Within r²SCAN, Cr3P (space group No. 82) (+0.5% biaxial strain in the (001) plane) (remark: doubtful: the average over energy may be far from the value at the Fermi level itself, and can even change the other way) is found to have a mean density of states in a window of roughly ±0.4 eV centred on EF of 0.944 states/eV per atom. Within PET-OMAD-S (machine-learned potential), BaSrHfTiO6 (space group Pmmm) is found to have a volume of 13.1 Å3/atom. Within LDA, ordered AlP0.5Sb0.5 (space group No. 156) (-1.5% uniaxial strain along [11-20]) is found to have a computed direct band gap of 0.275 eV. IrPt (space group No. 166) (+3% biaxial strain in the (10-10) plane) was studied in r2SCAN+rVV10, where its mean density of states in a window of roughly ±0.2 eV centred on EF equals 1.351 states/eV per atom, its mean Fermi speed equals 4.683 10⁵ m/s, its strain energy Es equals 39.30 meV per atom and its mean in-plane stress σ∥ (positive = tensile) equals 13.55 GPa. ordered In0.2Ga0.4Al0.4Sb (space group No. 44) (-2% biaxial strain in the (100) plane) was studied in MACE-MPA-0 (machine-learned potential), where its strain energy Es equals 7.633 meV per atom and its mean in-plane stress σ∥ (positive = tensile) equals -2.000 GPa. Ti4PtZn (space group No. 12) was studied in SevenNet-0 (machine-learned potential) (remark: without LO-TO splitting), where its top zone-centre optical mode equals 218 cm^-1. Within WC, ZrO2 (space group Pca21) is found to have an orientationally averaged effective hole mass (harmonic average) of 1.931 mₑ. Within GGA-PBE, BaHfGeCl (space group No. 160) is found to have a volume of 27.4 Å3/atom. Within PBE+D3(BJ), WS2 (space group No. 194) (-1.5% biaxial strain in the (0001) plane) is found to have a lattice strain Δd/d0 of the (0001) planes of 0.488 %. Ga7BP8 (space group Pm) was studied in PET-OMAD-S (machine-learned potential), where its GH equals 53.07 GPa, its VRH-averaged elastic modulus E equals 132.3 GPa, its Voigt-Reuss-Hill Poisson ratio ν_VRH equals 0.246, its Vickers hardness (empirical model) equals 8.014 GPa, its speed of sound (longitudinal, polycrystalline) equals 6.182 km s⁻¹ and its transverse acoustic velocity vT in polycrystalline form equals 3.588 km s⁻¹. Within HSE03, a two-dimensional crystal of VWSe4 is found to have a net magnetization of 0.17 Bohr magnetons per atom. Within GGA-PBEsol, WNbO4 (space group No. 65) (+4.5% biaxial strain in the (001) plane) is found to have a volume of 12.0 Å3/atom. Pt5Te4 (space group No. 14) was studied in PET-OMAD-S (machine-learned potential) (remark: without LO-TO splitting), where its top zone-centre optical mode equals 212 cm^-1. CdMn3V4O12 (space group No. 12) was studied in PBE+U, where its cell length a equals 10.59 Å, its cell length b equals 7.598 Å, its lattice constant c equals 7.420 Å and its conventional-cell β equals 134.1 degrees. ordered Sn0.5Ge0.5O2 (space group No. 65) (+3.6% shear strain between [001] and [010]) was studied in GGA-PBEsol, where its strain energy Es equals 3.357 meV per atom and its shearing stress (τ) equals 2.763 GPa. Within LDA, SbNbTe4 (space group No. 65) is found to have a ΔEf of 0.02 eV per atom. Within PBE0@PBE, ordered Hg0.5Mg0.5S (space group No. 156) (+2% uniaxial strain along [0001]) is found to have a computed direct band gap of 2.326 eV. Ag3Cu3Sn2 (space group Amm2) (+1% biaxial strain in the (010) plane) was studied in GGA-PBE, where its cell length a equals 4.574 Å, its cell length b equals 5.816 Å, its lattice constant c equals 10.43 Å, its mass density equals 8.997 g/cc, its average nearest-neighbor distance ⟨dNN⟩ equals 2.763 Å and its min. Cu–1NN distance equals 2.640 Å. Within EAM (force field), PtCuAl3 (space group No. 164) (remark: doubtful: it relaxed to a cell whose proportions differ from the given one's by over 8%) is found to have a lowest q = 0 optical phonon frequency ν_opt (minus sign if imaginary) of 37.10 cm^-1. Within GGA-PBE, Sc3TiN4 (space group Pm-3m) is found to have a cell length a of 4.443 Å, a mass density of 4.521 g/cc, an average nearest-neighbor distance ⟨dNN⟩ of 2.222 Å, a min. Sc–1NN distance of 2.222 Å and a longest center-to-vertex distance in the Sc coordination polyhedron of 2.222 Å. MnCoNi2 (space group No. 12) was studied in GGA-PBEsol, where its mean density of states in a window of roughly ±0.2 eV centred on EF equals 1.466 states/eV per atom, its mean Fermi speed equals 2.246 10⁵ m/s, its electron spin polarization in an energy window around EF equals -24.17 % and its largest on-site spin moment equals 0.831 Bohr magnetons. zinc-blende CdS (at 4 GPa) was studied in HSE06@PBE, where its computed band gap Eg equals 2.17 eV. In the lab, CdS (zincblende, F-43m) at ambient pressure shows a band gap of 2.53 eV (300 K, direct). Within MACE-MPA-0 (machine-learned potential), TaHfWC3 (space group No. 44) is found to have a ΔEf of -0.56 eV per atom. Within GGA-PBE, Sr4Sb2O (space group I4/mmm) (on the lattice of Sr4As2O) is found to have a GH of 31.63 GPa, a VRH-averaged elastic modulus E of 81.37 GPa, an elastic constant C11 of 119.4 GPa, an elastic constant C12 of 32.29 GPa and an elastic constant C13 of 37.00 GPa. orthorhombic perovskite BaTiO3 (+1.5% uniaxial strain along [001], other dimensions held) was studied in GW (G0W0@PBEsol), where its computed band gap Eg equals 3.92 eV. As measured, unstrained BaTiO3 (P4mm) has a band gap of 3.2 eV. YFeO3 (space group No. 167) was studied in LDA, where its ΔEf equals -2.79 eV per atom. Within GGA-PBE, ScInAlN3 (space group No. 44) (-1% uniaxial strain along [001]) is found to have a computed band gap Eg of 1.89 eV. VWS3Se (space group No. 156) (on the lattice of NbWS3Se) was studied in rev-vdW-DF2, where its computed band gap Eg equals 0.00 eV. Al2CS (space group R3m) (+0.5% uniaxial strain along [1-100]) was studied in GGA-PBE, where its avg. transverse strain εT equals -0.111 %. ordered CdSe0.75Te0.25 (space group No. 156) was studied in B3PW91, where its computed band gap Eg equals 1.14 eV. Within Stillinger-Weber (force field), ordered ZnSe0.5S0.5 (space group No. 115) (remark: without LO-TO splitting) is found to have a top zone-centre optical mode of 441 cm^-1. Within GGA-PBEsol, BeZnS2 (space group No. 160) (+2% biaxial strain in the (0001) plane) is found to have a lowest q = 0 optical phonon frequency ν_opt (minus sign if imaginary) of 110.8 cm^-1, an average electronic part of the relative permittivity of 5.697, a long-wavelength index of refraction (isotropic average) of 2.387 and an extraordinary minus ordinary refractive index of 0.002.